Simulation summary

AuPb3(101) surface (I-42m, No. 121), 8.0 Å film by LDA (remark: doubtful) -> DOS within ~0.2 eV of EF 0.450 states/eV per atom
Hf3Ir2Au3 (P-62m, No. 189), Pd replacing Au, 1 in 9 by r2SCAN -> lattice parameter a 7.281 angstrom, cell parameter along the c axis 3.167 angstrom, mean distance between the dopant and its 12 nearest neighbours 2.985 angstrom, relative change in mean atomic volume -0.443 %
Sr2Au4InSn3 (C222, No. 21), Ga replacing Au (site 2 of 3), 1 in 12 by PET-OMAD-S (machine-learned potential) -> substitutional energy 0.29 eV
GaVO4 (Cmcm), (110) surface, 13.8 Å film by HSE03 (remark: doubtful: it includes the strain energy of another functional's geometry) -> E_surf 2.12 J/m^2
GaAl2As3 (Pm, No. 6), neutral As vacancy (site 1 of 6), 24-atom cell by optB88-vdW (remark: doubtful) -> net spin magnetic moment per cell 0.002 μB, maximum local spin moment 0.000 μB
TiTaWRu (P4mm, No. 99) by PBEsol -> softest optical mode frequency at q = 0 (negative if unstable) 124.9 cm^-1
24R-SiC (R3m), Cd substituting for Si (site 1 of 8), 4.17% Cd by HSE06 -> theoretical widest band gap in the vicinity of the Fermi level 1.052 eV, theoretical gap between the highest occupied and lowest unoccupied levels 0.127 eV, net spin magnetic moment per cell 2 μB, maximum local spin moment 0.320 μB [measured: undoped SiC (24-layer polytype, R3m): band gap 2.73 eV (the lowest indirect exciton gap, at an unstated temperature)]
NbP2 (C2/m), (010) surface, 4.9 Å film by r2SCAN -> E_surf 1.93 J/m^2
Zr2Si (I4/mcm), In substituting for Si, 1 in 8 by r2SCAN -> DOS within ~0.4 eV of EF 0.605 states/eV per atom
Y3BiTe2(100) surface (C2/m, No. 12), 12.3 Å film by r2SCAN+SOC -> DOS within ~0.2 eV of EF 0.516 states/eV per atom
L12 Pt3In (Pm-3m) by rev-vdW-DF2 -> DOS within ~0.4 eV of EF 0.680 states/eV per atom
K2MoO2S2 (C2/c, No. 15) by HSE06 -> lattice parameter a 11.57 angstrom, b lattice parameter 7.077 angstrom, cell parameter along the c axis 10.09 angstrom, calculated density 2.620 g/cm3, average nearest-neighbour interatomic distance 2.171 angstrom, lattice parameter β (conventional cell) 123.9 °
Pd4Cu3Sn2 (C2/m, No. 12) by r2SCAN+rVV10 -> DOS within ~0.4 eV of EF 0.300 states/eV per atom
alpha-WO3 (P4/nmm, No. 129) by r2SCAN -> E_f -2.30 eV/atom [measured: WO3 (P21/c): formation enthalpy -841 kJ/mol (298 K)]
Ca2Rh3Pt (R-3m), Mg substituting for Ca, 1 in 8 by r2SCAN -> lattice parameter a 5.279 angstrom, cell parameter along the c axis 13.13 angstrom, mean distance between the dopant and its 16 nearest neighbours 3.110 angstrom, relative change in mean atomic volume -1.129 %
HfZrTiPdNi3As4 (P1), Si substituting for As (5-fold site), 1 in 12 by optB88-vdW (remark: doubtful: it includes the strain energy of another functional's geometry) -> substitutional energy 0.35 eV
CdHg3SeS3 (R3m, No. 160) by PET-MAD-S 1.6 (machine-learned potential) -> E_f -0.37 eV/atom
YPd2Sb (P63/mmc) by HSE03 -> DOS within ~0.2 eV of EF 0.491 states/eV per atom
CdSn3O4 (P2_1/m, No. 11) by LDA -> theoretical gap between the highest occupied and lowest unoccupied levels 0.074 eV
Ba2SrTi2O7 (Cmmm) by HSE06 -> mean interatomic distance between barium and its 9 nearest neighbouring atoms 2.787 angstrom
SbAs2Se6 (C2/c), (010) surface, 10.4 Å film by HSE06 -> theoretical Eg 0.00 eV
CaBSi (P-6m2), C substituting for B, 12.5% C by MN12-SX -> DOS within ~0.4 eV of EF 0.275 states/eV per atom
CuZrF6 (C2/m) by PBEsol+U (remark: doubtful) -> hole conductivity effective mass (directional harmonic mean) 1.393 mₑ
Pt7Sn (Fm-3m, No. 225), neutral Pt-on-Sn antisite defect, 32-atom cell, Pt-rich by r2SCAN (remark: doubtful) -> ΔEf 0.18 eV